DFT results

TeSnO$_{4}$ (Cmmm, #65)
functional: PET-OMAD-S (machine-learned potential)
volume: 14 Å³ per atom

dolomite-type MgB$_{2}$SnO$_{6}$
functional: MACE-MPA-0 (machine-learned potential)
volume: 10 Å³ per atom
lab value: volume = 9.55 Å³/atom (diffraction)

Zr3Si5C4Ge4 (P3m1), at 5 GPa
functional: CHGNet 0.3.0 (machine-learned potential)
remark: doubtful: it relaxed to a cell whose proportions differ from the given one's by over 8%
volume: 16 Å³ per atom

cubic CsCdBr$_{3}$
functional: PBEsol+D3
volume: 32 Å³ per atom
lab value: volume = 30.28 Å³/atom (diffraction)